Within DFT-HSE06, orthorhombic Pd5AuCu4 (Amm2, no. 38) is found to have a calculated band-gap energy of 0.0 eV. tetragonal Au6AgIn2 (P4_2/mnm, no. 136) was studied in DFT-PBEsol, where its volume per atom equals 18 A^3/atom. Within DFT-r2SCAN, neutral scandium on the molybdenum site in tetragonal Sc2MoO6 (P4_2/mnm, no. 136) (36-atom supercell, elemental reference states) is found to have an E_form of 3.1 eV. Zr2V2CuAg3Ga8 (Fmm2) was studied in DFT-r2SCAN, where its formation energy equals -0.1 eV/atom. hP16-WB3 was studied in r²SCAN+SOC, where its density of states within about 0.4 eV of the Fermi energy equals 0.085 states/eV per atom. Y3RuO6 (R-3) was studied in DFT-HSE06, where its calculated gap between the highest occupied and lowest unoccupied levels equals 2.141 eV and its maximum local spin moment equals 1.677 μB. Within OFR2, a neutral vacant nickel site in hexagonal LaNi2Al3 (P6/mmm, no. 191) (54-atom supercell) is found to have a density of states within about 0.4 eV of the Fermi energy of 0.642 states/eV per atom. Strontium-site barium in rhombohedral Sr2AsI (R-3m, no. 166) (1 in every 14 substituted) was studied in DFT-r2SCAN, where its lattice parameter a equals 4.632 Å, its unit-cell parameter c equals 23.66 Å, its avg. dopant–NN distance (3 neighbors) equals 3.205 Å and its volumetric strain based on volume per atom equals 1.227 %. the cubic MgYAuAg(110) surface (F-43m, no. 216) (d_slab = 4.9 Å) was studied in DFT-r2SCAN, where its density of states within about 0.2 eV of the Fermi energy equals 0.872 states/eV per atom. Within DFT-r2SCAN, the cubic SrGeF6(001) surface (Fm-3m, no. 225) (d_slab = 12.6 Å) is found to have a VBM depth below vacuum of 9.2 eV. tetragonal Hf5RuZn4 (P4/mmm, no. 123) was studied in PET-OMat-S (machine-learned potential), where its isotropic shear modulus μ (Hill approximation) equals 46.59 GPa, its polycrystalline Young's modulus (Hill) equals 124.3 GPa, its elastic stiffness constant C11 equals 165.7 GPa, its elastic stiffness constant C12 equals 101.9 GPa, its elastic stiffness constant C13 equals 109.6 GPa and its elastic stiffness constant C33 equals 147.4 GPa. the tetragonal MnCo8(001) surface (I4/mmm, no. 139) (d_slab = 6.9 Å) was studied in DFT-r2SCAN, where its work function φ equals 4.3 eV. Within CAM-B3LYP, Ag substituting for Hg (site 2 of 4) in BeHg2Te3 (P3m1) (6.25% Ag) is found to have a calculated largest spacing between adjacent energy levels near the Fermi level of 1.153 eV and a calculated gap between the highest occupied and lowest unoccupied levels of 0.000 eV. Within DD-r²SCANH, a neutral native oxygen interstitial in monoclinic NaO2Br (P2_1/c, no. 14) (32-atom supercell) is found to have a calculated largest spacing between adjacent energy levels near the Fermi level of 5.340 eV and a calculated gap between the highest occupied and lowest unoccupied levels of 5.340 eV. Within DFT-r2SCAN, cobalt-site nickel in rhombohedral TlCoB2O6 (R-3, no. 148) (1 in every 4 substituted) (remark: doubtful: the cells may be in different spin or electronic states, so their differences needn't come from the stated change) is found to have a ΔE_sub of 2.2 eV. Within DFT-PBEsol, orthorhombic Hf3TaN4 (Pmm2, no. 25) is found to have a density of states within about 0.4 eV of the Fermi energy of 0.310 states/eV per atom. Within DFT-HSE06, the tetragonal Co2Ni3(110) surface (I4/mmm, no. 139) (d_slab = 6.9 Å) is found to have a maximum local spin moment of 2.259 μB. Within DFT-PBEsol, the (001) surface of SiSn (Fmmm) (5.5 Å film, hydrogen-capped) is found to have a conduction band minimum below the vacuum level of 4.0 eV. Titanium-site scandium in cubic TiCo2Ga (Fm-3m, no. 225) (1 in every 8 substituted) was studied in vdW-DF2 (remark: doubtful: it includes the strain energy of another functional's geometry), where its ΔE_sub equals 0.1 eV. Within DD-r²SCANH, boron-site iron in zinc blende BAs (1 in every 27 substituted) is found to have a calculated largest spacing between adjacent energy levels near the Fermi level of 0.375 eV, a calculated gap between the highest occupied and lowest unoccupied levels of 0.000 eV, a total magnetic moment per cell of 1 μB and a maximum local spin moment of 1.659 μB. In the lab, undoped BAs (cubic (zinc blende), F-43m) shows a band gap of 1.82 eV (single crystal, 300 K, UV-visible absorption). Silicon-site gallium in hexagonal FeAl6Si2 (P-62m, no. 189) (1 in every 6 substituted) was studied in DFT (LDA), where its density of states within about 0.4 eV of the Fermi energy equals 0.383 states/eV per atom. Within DFT (LDA), cubic MgGa5O8 (F-43m, no. 216) is found to have a calculated band-gap energy of 0.0 eV. The (100) surface of V5Ru2Fe (I4/mmm) (8.3 Å film) was studied in DFT-HSE06, where its work function φ equals 4.8 eV. Within r²SCAN-L, neutral calcium on the tin site in tetragonal Ca4SnP (P4/mmm, no. 123) (24-atom supercell) is found to have a density of states within about 0.4 eV of the Fermi energy of 0.584 states/eV per atom.